When zinc-blende GeC (space group F-43m) is calculated with DFT-LDA, the volume is 11.4 Å³ per atom.
When rhombohedral CSiTaZr (space group R3m) (at 4 GPa) is calculated with PET-OMAD-S (machine-learned potential), the volume is 14.3 Å³ per atom.
We ran GGA-PBE on tetragonal MnCuZnAl intermetallic (space group P4mm) (at 4 GPa) and found that its volume is 12.8 Å³ per atom.
When tetragonal IrPt intermetallic (space group P4/mmm) is calculated with GGA-PBEsol, the volume is 14.5 Å³ per atom.
We ran PET-OMat-S (machine-learned potential) on orthorhombic MnFePd3Pt3 intermetallic (space group Amm2) and found that its volume is 14.9 Å³ per atom.
We ran PET-OMAD-S (machine-learned potential) on monoclinic TaNb3P4 (tantalum niobium phosphide) (space group C2) (+2% uniaxial strain along [100]) and found that its volume is 15.7 Å³ per atom.
When LiNiAl2 (space group Fm-3m) (at 8 GPa) is calculated with MS2, the volume is 11.7 Å³ per atom.
We ran DFT-LDA on tetragonal C2GeMn6Zn (space group P4/mmm) and found that its volume is 10.3 Å³ per atom.
When monoclinic I2P2SiTi (space group Pm) (at 1 GPa) is calculated with rev-vdW-DF2, the volume is 24.4 Å³ per atom.
When trigonal MgSSeZn (space group P3m1) (at 1.5 GPa) is calculated with GGA-PBE, the volume is 22.8 Å³ per atom.
When orthorhombic Co2Ni3Al5 intermetallic (space group Cmmm) is calculated with EAM (force field), the volume is 13.2 Å³ per atom.
In the lab, unstrained MoP (P-6m2) shows a volume of 14.35 Å³/atom (diffraction). When hexagonal molybdenum monophosphide (MoP) (space group P-6m2) (-1% uniaxial strain along [11-20]) is calculated with GGA-PBEsol, the volume is 14.1 Å³ per atom.